Simulation summary

1T-PdSe2 in P-3m1, +1% uniaxial strain along [1-100]; PET-OMat-S (machine-learned potential); average volume per atom: 20.8 A^3/atom; vs measured: unstrained PdSe2 (Pbca): volume 21.20 Å³/atom (diffraction)
Ga2 Mn3 Ni3 in Pmmm, #47; GGA-PBEsol (remark: not the ground state); magnetic moment: 1.19 μB/atom
Ge1 Mg2 Pb3 S8 Sn2 in C2/m, #12; r²SCAN; formation energy per atom: -0.71 eV/atom
Cu1 O1 P1 Th1 in P4/nmm, #129; GGA-PBEsol; average volume per atom: 15.3 A^3/atom
Au12 Mg3 W1 in P4/mmm, #123; r²SCAN; formation energy per atom: -0.11 eV/atom
Cr1 O6 Pd2 in C2/m, #12, ferromagnetic configuration; TASK; highest spin moment of any atom: 2.505 Bohr magnetons
Ag1 Cu1 Ge1 Hg1 Te4 in I-4, #82; DFT-LDA (remark: doubtful: it includes the strain energy of another functional's geometry); formation energy per atom: -0.06 eV/atom
Ge1 Si4 in I4₁/amd, #141; DFT-LDA; bulk elastic modulus: 93 GPa
Ca1 O6 Se1 Zr1 in P312, #149; GLLB-SC; calculated energy gap: 4.70 eV
Br2 Cl4 Hf1 Rb2 in C2/m, #12; r²SCAN; formation energy per atom: -2.19 eV/atom
Ag1 B2 Cu1 Se4 in I-4, #82, (001) plane strained biaxially by +0.5%; GGA-PBEsol; E_strain: 0.246 meV/atom; avg. in-plane stress (+ = tension): 0.542 GPa
Ti3Co4Pt in R-3m; HSE; electronic DOS in a window of about ±0.2 eV centered on the Fermi energy: 0.448 states/eV per atom; modulus of rigidity (Hill average): 81.00 GPa; isotropic Young's modulus in the Voigt–Reuss–Hill (VRH) scheme: 216.8 GPa; C11: 367.1 GPa; C12: 175.8 GPa; C13: 142.0 GPa
Br1 O4 Y3 in P4/mmm, #123; r²SCAN; formation energy per atom: -3.57 eV/atom
Co1 Cu4 S7 Si2 in C2, #5; WC (remark: not the ground state); magnetic moment: 0.21 μB/atom
C7H8O2Te in P-1; MACE-MPA-0+D3(BJ) (machine-learned potential) (remark: doubtful: it relaxed to a cell whose proportions differ from the given one's by over 8%); softest optical mode frequency at q = 0 (negative if unstable): 27.67 cm-1
I5 K1 Rb4 in Immm, #71; r²SCAN; modulus of rigidity (Hill average): 5.70 GPa; isotropic Young's modulus in the Voigt–Reuss–Hill (VRH) scheme: 14.62 GPa; Poisson's ratio νH in the Hill approximation: 0.283; polycrystalline longitudinal elastic wave velocity vl: 2.353 km/s; transverse elastic wave velocity in the polycrystal: 1.293 km/s
La1 Mn1 N1 Si1 in P4/nmm, #129, uniaxially strained by -3.6% along [001], zero transverse strain; HSE; electronic DOS in a window of about ±0.2 eV centered on the Fermi energy: 0.300 states/eV per atom; spin polarization near the Fermi level: -27.37 %; highest spin moment of any atom: 2.875 Bohr magnetons
Al4 As5 Bi1 In2 in P3m1, #156, (0001) plane strained biaxially by -0.75%; r2SCANh; calculated direct band gap: 0.725 eV
Li3 Mg1 O1 in Pm-3m, #221; r2SCAN+rVV10; average volume per atom: 13.7 A^3/atom
Cd1 F6 Mg1 Rb2 in Fm-3m, #225, (001) plane strained biaxially by +2%; HSE; crystallographic density Dx: 4.422 g/cm3; mean NN distance: 2.242 Å; shortest center-to-vertex distance in the Rb coordination polyhedron: 3.023 Å; maximum first-shell bond length around rubidium: 3.071 Å; strain along the (001) plane normal: -1.238 %
Ni2 Se1 in Cmcm, #63, uniaxially strained by +2% along [001], zero transverse strain; DFT-LDA; electronic DOS in a window of about ±0.2 eV centered on the Fermi energy: 1.141 states/eV per atom
O6 Sr2 Ti1 W1 in C2/m, #12; PET-OMat-S (machine-learned potential); average volume per atom: 12.9 A^3/atom
Ru2 Si1 in P6₃/mmc, #194; LAK; electronic DOS in a window of about ±0.2 eV centered on the Fermi energy: 1.246 states/eV per atom
Al3 Cu10 Ni1 in P3m1, #156, at p = 8 GPa; r²SCAN; volume change: -4.755 %
infinite-layer YNiO2 in P4/mmm; HISS (remark: doubtful); average volume per atom: 11.6 A^3/atom
Al1 Hf2 O1 in P6₃/mmc, #194; HSE; calculated energy gap: 0.00 eV
Co6 Si4 Ti1 in P-6m2, #187, at p = 2 GPa; r²SCAN; volume change: -0.855 %
Ta1 W7 in C2/m, #12, under uniaxial strain of -0.8% in the [100] direction; EAM (force field); E_strain: 1.277 meV/atom; uniaxial normal stress (compression negative): -3.195 GPa
Hg2 Mg2 S1 Te3 in Pmmm, #47; GGA-PBEsol; electronic DOS in a window of about ±0.2 eV centered on the Fermi energy: 0.252 states/eV per atom
Pb1 S1 Sr1 Te1 in R3m, #160; r²SCAN; C13: 31.79 GPa; C33: 65.61 GPa; C44: 33.79 GPa; Poisson's ratio νH in the Hill approximation: 0.264; polycrystalline longitudinal elastic wave velocity vl: 3.574 km/s; transverse elastic wave velocity in the polycrystal: 2.023 km/s
As1 Pd5 V1 in P4/mmm, #123; GGA-PBEsol; formation energy per atom: -0.31 eV/atom
InGaBi2 in P-4m2; HSE03; calculated energy gap: 0.00 eV